Crystal & Space group & Case & expt. & Theory & Remark & Computed direct band gap [eV] \\
\hline
ordered In$_{0.75}$Al$_{0.25}$P & Cm, monoclinic & -2.4% uniaxial strain along [001] & In0.75Al0.25P (alloy, P63mc): band gap = 2.05 eV (nanostructure, 300 K, cathodoluminescence) & GW (G₀W₀@PBE) & - & 1.692 \\
ordered Ba0.5Ca0.5ZrO3 & #123 & external pressure of 2.5 GPa & - & HSE06@PBE & - & 5.482 \\
ordered Ge$_{1.5}$Si$_{1.5}$N$_{4}$ & Cc, monoclinic & +1% biaxial strain in the (100) plane & - & HSE06@PBE & - & 4.556 \\
KLaZr2O6 & Pmm2 & - & - & DFT (r2SCAN) & - & 4.038 \\
AgLuPF & R3m, rhombohedral & at 8 GPa & - & HSE06@PBE & - & 1.624 \\
CuTa3O8 & Pmmn & on the lattice of NaTa3O8 & - & DFT (PBEsol) & - & 0.503 \\
MoWS$_{3}$Se & P3m1, trigonal & -2.25% biaxial strain in the (0001) plane, other dimensions held & - & GW (G₀W₀@PBE) & doubtful & 1.878 \\
wurtzite GaAs & - & - & GaAs (zincblende, F-43m): band gap = 1.43 eV & hybrid DFT (HSE06) & - & 0.967 \\
Cs2CuScI6 & Fm-3m & - & - & WC & - & 1.804 \\
2H-WTe2 & P63/mmc & -1.5% biaxial strain in the (0001) plane & - & rev-vdW-DF2 & - & 1.174 \\
SnTiBa$_{2}$O$_{6}$ & P4mm, tetragonal & +1% biaxial strain in the (001) plane & - & HSEsol & - & 4.111 \\
GeBi$_{2}$As$_{2}$I$_{2}$ & R$\bar{3}$m, rhombohedral & - & - & hybrid DFT (HSE06) & - & 0.449 \\
ordered Cd$_{0.5}$Zn$_{0.5}$Te & P3m1, trigonal & +0.75% uniaxial strain along [11-20] & - & PBE0@PBE & - & 2.248 \\
Zr$_{3}$Si$_{3}$N$_{8}$ & P31c, trigonal & - & - & DFT (r2SCAN) & - & 2.599 \\
LiCl & P6$_{3}$mc, hexagonal & - & LiCl (Fm-3m): band gap = 9.4 eV & B3PW91 & - & 7.730 \\
chair graphane (CH) & - & +4.5% shear strain between [11-20] and [1-100] & - & DFT (r2SCAN) & - & 3.756 \\
ordered Sn$_{0.5}$Si$_{0.5}$O$_{2}$ & F$\bar{4}$3m, cubic & - & - & DFT (r2SCAN) & - & 3.555 \\
cubic ZnKF$_{3}$ & - & -1.5% uniaxial strain along [001] & - & GW (G₀W₀@PBE) & - & 8.984 \\
WGeSi$_{2}$O$_{8}$ & C2/m, monoclinic & -0.5% uniaxial strain along [010] & - & LAK & - & 0.230 \\
Si5Ge7N16 & P1 & - & - & DFT (PBE) & - & 3.111 \\
SnHfO$_{4}$ & P$\bar{4}$m2, tetragonal & at 20 GPa & - & hybrid DFT (HSE06) & - & 4.129 \\
Ca4P2O & I4/mmm & - & - & HSE06@PBE & - & 2.524 \\
α-B & R-3m & -1.5% uniaxial strain along [1-100] & B (amorphous): smallest direct gap = 2.08 eV (298 K, onset of direct absorption, tentative assignment, 0.37 um film, optical absorption) & GLLB-SC & - & 2.135 \\
ordered Hf$_{0.25}$Zr$_{0.75}$O$_{2}$ & P$\bar{4}$m2, tetragonal & +1.5% biaxial strain in the (001) plane & - & BLYP & - & 3.913 \\